Relaxed structures from a DFT study of interstitial Au in ZrSiO4 (I41/amd)

They can include metastable forms and reference structures, such as a clean host or a free molecule. Learned potentials proposed many of the starting structures, and made any amorphous part.

A periodic cell (AuO64Si16Zr16, charge -2, atomic moments summing to 0.8 μB), relaxed in r2SCAN with forces of up to 0.12 eV/Å left:
97
Lattice="6.6226 -6.6226 5.988 6.6226 6.6226 5.988 -6.6226 -6.6226 5.988" pbc="T T T"
O -1.251 -1.607 2.672
O 1.203 -1.614 2.661
Si -0.019 -1.613 3.727
Zr 3.134 1.571 3.745
O 3.273 -0.478 4.135
O 3.299 -2.895 4.178
O 0.012 -2.828 4.798
O -0.022 -0.405 4.814
Si 3.32 -1.671 5.23
Zr 0.003 -4.917 5.25
O -4.568 -4.986 5.589
O 2.12 -4.99 5.62
O 4.537 -4.937 5.642
O 4.504 1.62 5.609
O -2.141 -4.853 5.716
O 2.06 1.616 5.681
O 2.105 -1.619 6.296
O 4.545 -1.581 6.285
Si -3.412 -4.935 6.735
Si 3.316 -4.938 6.715
Zr 0.035 -1.651 6.732
Zr 6.674 -1.594 6.748
Si 3.318 1.68 6.715
Zr 6.627 5.041 6.732
O 0.015 -6.156 7.024
O 0.216 -3.78 7.089
O 6.582 -3.697 7.137
O 6.582 2.939 7.149
O 6.587 -6.134 7.179
O 6.523 0.478 7.24
O -3.323 -6.177 7.795
O 3.341 -6.146 7.801
O 3.329 -3.697 7.758
O 3.326 0.486 7.816
O 3.303 2.926 7.758
Zr -3.288 -8.28 8.211
Zr 3.264 -8.225 8.241
Si 6.558 -4.911 8.215
Zr 3.346 -1.616 8.207
Si 6.581 1.737 8.235
Si -0.014 -5.097 8.277
O -1.244 -8.447 8.592
O 1.294 -1.546 8.646
O 1.18 -8.104 8.651
O 5.372 -1.654 8.675
O 7.8 -1.608 8.65
O -1.105 -1.315 8.685
Au -1.49 -3.599 9.11
O 7.732 -4.967 9.341
O 1.309 -4.924 9.254
O 5.351 -4.885 9.295
O 7.822 1.716 9.29
O 5.374 1.765 9.332
O -0.731 -6.253 9.374
Si -0.086 -7.905 9.709
Zr 3.293 -4.917 9.732
Si 6.6 -1.623 9.727
Zr 3.3 1.703 9.727
Zr 9.918 1.658 9.704
Si 0.124 -1.437 9.761
O 3.277 -9.451 10.132
O 3.3 -2.826 10.14
O 3.347 -7.018 10.191
O 9.693 -2.858 10.233
O 3.328 -0.383 10.154
O 9.921 -0.414 10.153
O -0.093 -9.311 10.74
O 6.623 -2.843 10.799
O 0.174 -2.662 10.847
O 6.588 -0.395 10.768
O 0.077 -0.244 10.831
O 0.431 -7.061 11.078
Zr -0.023 -11.387 11.175
Si 3.339 -8.26 11.241
Zr 0.014 -5 11.154
Zr 6.583 -4.936 11.235
Si 3.305 -1.61 11.212
Si 9.881 -1.613 11.243
O 2.094 -4.882 11.643
O 4.525 -4.918 11.666
O 2.161 -8.312 12.345
O 4.578 -8.32 12.297
O 2.116 -1.583 12.315
O 4.533 -1.637 12.263
O 8.693 -1.562 12.34
O 11.143 -1.627 12.263
Si 3.292 -4.933 12.721
Zr 6.602 -1.63 12.723
O 6.637 -6.14 13.121
O 6.646 -3.721 13.103
O 2.837 -10.398 13.769
O 3.312 -6.147 13.782
O 3.273 -3.717 13.787
Zr 3.274 -8.28 14.224
Si 6.616 -4.917 14.191
O 7.84 -4.867 15.248
O 5.393 -4.901 15.255

A periodic cell (AuO64Si16Zr16, charge -2, atomic moments summing to 0.8 μB), relaxed in r2SCAN with forces of up to 0.12 eV/Å left:
97
Lattice="6.6226 -6.6226 5.988 6.6226 6.6226 5.988 -6.6226 -6.6226 5.988" pbc="T T T"
O 1.202 -1.896 2.748
O -1.242 -1.669 2.668
Zr 3.344 1.67 3.67
Si -0.043 -1.708 3.758
O 3.347 -0.464 4.111
O 3.351 -2.907 4.184
O -0.03 -0.447 4.779
O -0.095 -2.897 4.854
Zr -0.025 -4.988 5.238
Si 3.287 -1.649 5.217
O -2.122 -4.953 5.527
O 4.485 -4.952 5.637
O 2.066 -4.944 5.617
O -4.498 -4.752 5.592
O 2.027 1.615 5.652
O 4.489 1.555 5.742
O 2.04 -1.664 6.261
O 4.481 -1.64 6.319
Si 3.262 -4.974 6.706
Zr -0.054 -1.703 6.744
Zr 6.583 -1.621 6.71
Si 3.23 1.613 6.738
Zr 6.624 4.93 6.738
Si -3.181 -4.981 6.78
O 0.169 -6.211 7.095
O 6.513 -3.673 7.149
O 6.282 -6.072 7.188
O -0.174 -3.786 7.154
O 6.62 0.405 7.178
O 6.576 2.834 7.153
Au -4.679 -6.457 7.613
O 3.245 -6.197 7.77
O -3.354 -3.658 7.757
O 3.212 -3.75 7.763
O 3.2 0.406 7.835
O 3.252 2.854 7.793
O -2.025 -5.698 7.878
Zr -3.226 -8.456 8.236
Zr 3.309 -8.294 8.207
Si -0.373 -5.053 8.212
Zr 3.264 -1.667 8.229
Si 6.59 1.633 8.23
Si 6.404 -4.842 8.264
O -1.178 -8.317 8.626
O 1.173 -1.69 8.635
O 7.793 -1.667 8.643
O 1.239 -8.291 8.669
O -1.26 -1.62 8.694
O 5.35 -1.64 8.657
O 1.033 -5.059 9.243
O 5.211 -4.89 9.334
O 5.362 1.621 9.271
O 7.81 1.656 9.302
O 7.629 -4.793 9.35
O -1.217 -4.535 9.582
Si 0.015 -8.27 9.721
Zr 3.109 -4.989 9.678
Si 6.577 -1.662 9.715
Si -0.018 -1.628 9.743
Zr 9.903 1.616 9.738
Zr 3.262 1.658 9.741
O 3.334 -9.47 10.111
O 3.282 -7.052 10.133
O 3.33 -2.912 10.08
O 9.849 -2.872 10.146
O 3.198 -0.485 10.207
O 9.887 -0.442 10.169
O -0.037 -9.485 10.786
O -0.075 -7.045 10.776
O 6.55 -2.851 10.818
O 0.033 -2.805 10.848
O 0.043 -0.388 10.8
O 6.604 -0.434 10.766
Zr -0.004 -11.555 11.223
Si 3.282 -8.273 11.206
Zr 6.548 -4.963 11.223
Zr -0.061 -4.916 11.239
Si 3.28 -1.757 11.226
Si 9.9 -1.675 11.224
O 2.041 -5.008 11.628
O 4.479 -5.002 11.671
O 2.041 -8.261 12.249
O 4.49 -8.248 12.292
O 2.12 -2.13 12.271
O 4.521 -1.668 12.286
O 8.684 -1.694 12.29
O 11.114 -1.654 12.286
Si 3.255 -5.032 12.707
Zr 6.625 -1.632 12.701
O 6.581 -3.763 13.14
O 6.574 -6.217 13.151
O 3.23 -6.239 13.786
O 3.311 -3.858 13.832
Zr 3.262 -8.297 14.224
Si 6.58 -4.985 14.207
O 5.372 -4.988 15.293
O 7.795 -4.955 15.277
